Simulation summary

[r²SCAN] Ag3Br3Cl2 [Cm]: Cl–neighbour distance averaged over the 2 closest atoms = 2.505 angstrom, Br–neighbour distance averaged over the 2 closest atoms = 2.608 angstrom
[r²SCAN] PtNi2Si3 [R3m]: atomic volume = 14 Å3/atom
[HSE06] ScZr3Ru4 [R-3m], (10-10) facet, 3.9 Å thin film: N(E) within ~0.2 eV of EF = 0.685 states/eV per atom
[GGA-PBEsol] Cs2BiF6 [Fm-3m]: formation energy = -2.4 eV atom⁻¹
[r²SCAN] MgRh2BiO6 [R3], neutral Rh vacancy (site 1 of 2), 40-atom cell: mean radial displacement of the defect's first coordination shell (positive outward) = 0.098 angstrom, maximum host-atom displacement = 0.257 angstrom
[revTPSS] Hf3ZrO8 [Pmm2], neutral O vacancy (site 3 of 6), 24-atom cell: theoretical largest Eg near the Fermi energy = 2.471 eV, theoretical HOMO-LUMO energy gap ΔEHL = 1.242 eV
[r2SCAN+D3(BJ)+SOC] LaAg2Si2 [I4/mmm]: atomic volume = 19 Å3/atom; vs measured: volume 19.63 Å³/atom (diffraction)
[GGA-PBEsol] ruthenium diselenide [Pa-3], (001) facet, 9.0 Å thin film: theoretical bandgap energy = 0.6 eV; vs measured: bulk RuSe2 (Pa-3): band gap 0.9 eV
[r2SCAN+D3(BJ)] Bi3Se4 [R-3m], nanosheet, 2-layer-thick film: average nearest-neighbor distance = 2.900 angstrom, thickness between the outermost atoms = 22.69 angstrom, mean interlayer distance = 12.71 angstrom
[GGA-PBEsol] MgZn6Te7 [R3m], neutral Zn vacancy (site 2 of 6), 42-atom cell: theoretical largest Eg near the Fermi energy = 0.966 eV, theoretical HOMO-LUMO energy gap ΔEHL = 0.000 eV
[HSE06] Nb2Ru [I4/mmm], (001) facet, 14.4 Å thin film: E_vac − EF = 4.2 eV
[r²SCAN] Pt2CuAl [P4/mmm]: length of lattice vector a = 3.969 angstrom, lattice parameter c = 3.491 angstrom
[HSE12s] CaIrP [P2_13], (001) facet, 12.3 Å thin film: N(E) within ~0.2 eV of EF = 0.399 states/eV per atom
[GFN1-xTB (tight binding)] Nb3SnS6 [P6_322], Sb-on-Nb substitution (site 2 of 2), 1 out of 12: N(E) within ~0.4 eV of EF = 0.771 states/eV per atom
[vdW-DF3-opt2] RhSn4 [I4_1/acd], (001) facet, 17.4 Å thin film (remark: doubtful): N(E) within ~0.2 eV of EF = 0.308 states/eV per atom
[WC] Mg7In2 [P-31m]: atomic volume = 23 Å3/atom
[SCAN+rVV10] UReB3 [P63/mmc], Sr substituting for U, 1 in 6: substitutional energy = 3.1 eV
[HSEsol] LaPd2Al2 [P4/nmm], neutral antisite La on the Al sublattice (4-fold site), supercell size: 30 atoms: N(E) within ~0.4 eV of EF = 0.559 states/eV per atom
[PBEsol+DMFT] manganese aluminum [Pm-3m], Li-on-Mn substitution, 1 out of 16: maximum long-time d-shell magnetic moment in the paramagnetic phase = 2.516 Bohr magnetons, maximum instantaneous local moment of a d shell = 2.901 Bohr magnetons
[HSE06] LaAg3Zn2 [P6/mmm]: N(E) within ~0.4 eV of EF = 0.468 states/eV per atom
[MACE-MPA-0 (machine-learned potential)] Mn3Fe2Co2 [R-3m]: lowest optical-branch frequency at the BZ center (negative for an imaginary mode) = 61.04 cm-1
[r²SCAN] ordered K0.5Na0.5LaSn2O6 [I4/mmm] (remark: doubtful): directionally averaged hole effective mass (harmonic mean) = 1.959 m₀
[r²SCAN] Sc2ZrN2 [R-3m], Hf-on-Sc substitution, 1 out of 14: length of lattice vector a = 3.238 angstrom, lattice parameter c = 23.84 angstrom, ⟨dNN⟩ (dopant site, 3-fold coordination) = 2.190 angstrom, lattice volume change on a per-atom basis = -0.242 %
[r²SCAN] Sc4As3Te [P6_3/mmc], Bi-on-As substitution (site 1 of 2), Bi doping level: 4.17%: length of lattice vector a = 3.951 angstrom, lattice parameter c = 25.87 angstrom, ⟨dNN⟩ (dopant site, 6-fold coordination) = 2.879 angstrom, lattice volume change on a per-atom basis = 0.948 %